| Compound | Space group | Method | Remark | V/N [A^3/atom] | experimental value |
|---|---|---|---|---|---|
| SrS6 | C2/c, No. 15 | DFT-r2SCAN | doubtful | 27.0 | - |
| Al4HfZr2C6 | R-3m, No. 166 | PET-OMAD-S (machine-learned potential) | - | 11.9 | - |
| BaLaF5 | P4/mmm, No. 123 | DFT-r2SCAN | - | 15.5 | - |
| ScPdCu | Cmcm | MACE-MPA-0 (machine-learned potential) | - | 16.7 | - |
| stannite-type Cu2HgSiTe4 | - | DFT-HSE06 | - | 28.2 | - |
| ordered HgSe0.75S0.25 | Cm, No. 8 | Stillinger-Weber (force field) | - | 27.3 | - |
| V4Pd | Fmmm, No. 69 | PET-OMat-S (machine-learned potential) | - | 13.8 | - |
| PtSn4 | Ccce | DFT-r2SCAN | - | 24.0 | volume 23.39 Å³/atom (diffraction) |
| Cd2Hf2Pt3 | Cm, No. 8 | DFT-HSE06 | - | 19.1 | - |
| MoWGa4Sb2O16 | Immm, No. 71 | MACE-MPA-0 (machine-learned potential) | - | 11.2 | - |
| Mo2SSeTe2 | C2/m, No. 12 | PET-MAD-S 1.6+D3(BJ) (machine-learned potential) | - | 22.4 | - |
| Ba6GaBi2 | P-62m, No. 189 | PET-MAD-S 1.6 (machine-learned potential) | - | 43.5 | - |
| AgCd2AlS4 | I-42m, No. 121 | DFT-r2SCAN | - | 23.3 | - |
| ordered In0.8Al0.2As | I-4, No. 82 | MACE-MPA-0+D3(BJ) (machine-learned potential) | - | 27.4 | - |
| Sc6As2PSb3 | C2/m | DFT-r2SCAN | - | 22.5 | - |
| Sc6SiGe2Br6 | C2/m | r2SCAN+D3(BJ) | - | 24.5 | - |
| Pd3Cu2 | I4/mmm, No. 139 | r2SCAN+D3(BJ) | - | 13.3 | - |
| InGa2Al2P5 | Cm, No. 8 | DFT-HSE06 | - | 21.4 | - |
| SrInAlTe4 | P4/nbm, No. 125 | DFT-HSE06 | - | 35.5 | - |
| Ti3Rh6Sn2Ge | Immm, No. 71 | PET-OMAD-S (machine-learned potential) | - | 14.8 | - |
| InGa2As2Sb | Imm2, No. 44 | MACE-MPA-0 (machine-learned potential) | - | 27.6 | - |
| CV2 | Pbcn, No. 60 | DFT-PBEsol | - | 10.6 | volume 10.99 Å³/atom (diffraction) |
| CsLiTeBr6 | P312, No. 149 | DFT-HSE06 | - | 39.9 | - |
| CeNiBi | F-43m, No. 216 | DFT-PBEsol | - | 22.9 | - |
| Y2NiGe6 | Amm2, No. 38 | DFT-PBEsol | - | 18.6 | - |
| Hg4ZnSe2Te3 | Imm2, No. 44 | PET-MAD-S 1.6 (machine-learned potential) | - | 31.6 | - |
| Sc3NiAl5 | P-62m, No. 189 | SevenNet-l3i5 (machine-learned potential) | - | 17.7 | - |
| Sr2MgRhO6 | I4/m, No. 87 | DFT-r2SCAN | not the ground state | 12.2 | - |
| Zr4CuAs | P4/mcc, No. 124 | MACE-MPA-0 (machine-learned potential) | - | 19.6 | - |
| Ca4Ir2Rh2AlGa | C2, No. 5 | DFT-PBEsol | - | 20.0 | - |
| Ru4PdSi5 | P4/mmm, No. 123 | DFT-r2SCAN | - | 12.7 | - |
| TiIrZnGa | F-43m, No. 216 | DFT-r2SCAN | - | 14.3 | - |